With DFT-HSE06, we obtain for Sn3O4 (P21/c) a calculated smallest valence-to-conduction band separation at the same k-point of 2.76 eV.

Calculations on Cs$_2$Mn$_3$S$_4$ (Ibam, no. 72) with r²SCAN+U yield a volume per atom of 27.4 Å³/atom. As measured, it has a volume of 26.86 Å³/atom (diffraction).

Calculations on the (01-15) surface of Y4Zn3In (R-3m) with DFT-r2SCAN yield a surface energy per unit area of 1.19 J m-2.

With evGW0 from r²SCAN, we obtain for InVO$_4$ (indium vanadate) (Cmcm, no. 63) an E$_g$^dir (evGW₀) of 5.82 eV.

With DFT-HSE06, we obtain for Bi$_{12}$SnO$_{20}$ (I23, no. 197) a calculated smallest valence-to-conduction band separation at the same k-point of 4.04 eV, a calculated E$_g$ (with SOC) of 3.32 eV, a mass per unit volume of 9.00 g/cm³ and a signed distance to the hull of all other phases (positive above) of 23 meV per atom. Experimentally, Bi12SnO20 (I23) has a band gap of 2.86 eV (powder, 295 K, diffuse reflectance).

With DFT-r2SCAN, we obtain for Lu$_{16}$HfZr$_{15}$O$_{56}$ (Cm, no. 8) a net magnetic moment μ of 0.00 Bohr magnetons per atom.

Calculations on YP$_3$O$_9$ (yttrium metaphosphate) (Cc, no. 9) with DFT-r2SCAN yield a volume per atom of 14.7 Å³/atom. Measurements on YP3O9 (P21/m) find a volume of 14.33 Å³/atom (diffraction).

Calculations on MoSb7As24Te48 (Cm) with r²SCAN+rVV10 yield a rigidity modulus of 14 GPa and a tensile modulus of 35 GPa.

Calculations on CaMg$_3$O$_4$ (Cmmm, no. 65) with DFT-r2SCAN yield a mass per unit volume of 3.51 g/cm³, a signed distance to the hull of all other phases (positive above) of 97 meV per atom and a cohesive energy of the solid of 5.26 eV per atom.

With DFT-r2SCAN, we obtain for Ti4N3 (Cmmm) a bulk elastic modulus of 240 GPa.

Calculations on the (011) surface of TlBrCl (Fmm2, no. 42) with r²SCAN+rVV10 yield a surface energy per unit area of 0.19 J m-2.

Calculations on V3TcB4 (No. 44) with DFT-r2SCAN yield a ΔE$_f$ of -0.80 eV per atom.

Calculations on chalcopyrite ZnGeP2 (I-42d) with an optimally tuned hybrid (PBE-based, with a spin-orbit correction) yield a calculated band gap indirectness (E$_{dir}$ − E$_g$) from the optimally tuned hybrid of 0.11 eV.

Calculations on Sr$_7$CoTi$_6$Ir$_2$O$_{24}$ (P1, no. 1) with DFT-HSE06 yield a volume per atom of 11.9 Å³/atom.

Calculations on MgZr$_4$C$_3$ (R$\bar{3}$m, no. 166) with DFT-r2SCAN yield an elongation of the crystal's equilibrium form of 1, a flatness of the equilibrium crystal shape of 1.41, a fractional area of the dominant set of symmetry-equivalent faces on the Wulff polyhedron of 45.9 %, a weighted surface energy of the Wulff shape of 1.62 J m-2, a 5 nm particle formation energy of -0.575 eV per atom and a sphericity of the Wulff shape of 0.87.

Calculations on AgAuAl$_2$O$_4$ (P$\bar{6}$m2, no. 187) with DFT-r2SCAN yield a rigidity modulus of 68 GPa and a tensile modulus of 182 GPa.

Calculations on the (11-20) surface of Cu2ZrSn (P63/mmc) with DFT-r2SCAN (remark: on (11−20), O next to Zr, H to Cu and Zr) yield a H$_2$O dissociation barrier relative to the adsorbed molecule at the r2SCAN level of 0.56 eV, a r2SCAN transition-state energy for H$_2$O dissociation of -0.57 eV and an E$_{FS}$(H$_2$O dissociation, adjacent fragments, r²SCAN) of -2.32 eV.

With r²SCAN+U, we obtain for Sr2CrWO6 (C2/m) a net magnetic moment μ of 0.00 Bohr magnetons per atom.

With r²SCAN+rVV10, we obtain for ZrNb$_3$C$_4$ (R$\bar{3}$m, no. 166) a ΔE$_f$ of -0.77 eV per atom.

With r²SCAN+rVV10, we obtain for smithsonite (zinc carbonate) (R$\bar{3}$c, no. 167) a mass per unit volume of 4.51 g/cm³, a signed distance to the hull of all other phases (positive above) of -127 meV per atom and a cohesive energy of the solid of 5.21 eV per atom. Measurements on it find a density of 4.43 g/cm³ (smithsonite, calcite type, specific gravity).

With RPBE, we obtain for the (10$\bar{1}$0) surface of Pd$_7$B$_3$ (P6$_3$mc, no. 186) an E$_{vac}$ − E$_F$ of 4.45 eV.

Calculations on Hg$_2$In$_2$Te (R$\bar{3}$m, no. 166) with optB86b-vdW yield a mass per unit volume of 8.60 g/cm³, a signed distance to the hull of all other phases (positive above) of 5 meV per atom and a DOS at the Fermi level of 0.31 per eV per atom.

Calculations on interstitial Co (Co$_{\mathrm{i}}$) in orthorhombic scandium molybdate with r²SCAN, against HSE06's band edges yield a donor level below the CBM of 0.55 eV, an acceptor charge transition level referenced to the VBM of 5.07 eV and a deepest defect level measured from the nearest band edge of 1.55 eV.

Calculations on SiSe (silicon monoselenide) (Cmc2$_1$, no. 36) with optB86b-vdW yield a net magnetic moment μ of 0.00 Bohr magnetons per atom.

With DFT-r2SCAN, we obtain for the (101) surface of SmAlGe$_2$O$_7$ (P2$_1$/c, no. 14) (remark: 4f levels left out) an ionization potential (IP) of 6.57 eV.

With DFT-r2SCAN, we obtain for Sr5Ni2Bi (I4/mcm) a rigidity modulus of 14 GPa and a tensile modulus of 35 GPa.

Calculations on Cs$_4$Sb$_2$O$_5$ (Cm, no. 8) with HSE06+D3 yield a volume per atom of 25.8 Å³/atom.

Calculations on Bi$_2$MgTiO$_6$ (bismuth magnesium titanate) (R3, no. 146) with DFT-r2SCAN yield a flatness of the equilibrium crystal shape of 1.

Calculations on BaCu2O2 (I41/amd) with DFT-PBEsol yield a mass per unit volume of 6.14 g/cm³ and a signed distance to the hull of all other phases (positive above) of 4 meV per atom.

Calculations on AgBiTe (C2/m, no. 12) with r²SCAN+rVV10 yield a volume per atom of 31.7 Å³/atom.

Calculations on ThSi$_2$ (thorium disilicide) (I4$_1$/amd, no. 141) (elements: metals) with DFT-PBEsol yield an energy cost of the most favourable interchange of two atoms of different species of 5.52 eV.

Calculations on the (210) surface of LiSrBi (Pnma, no. 62) with DFT-r2SCAN yield an ionization potential (IP) of 3.93 eV.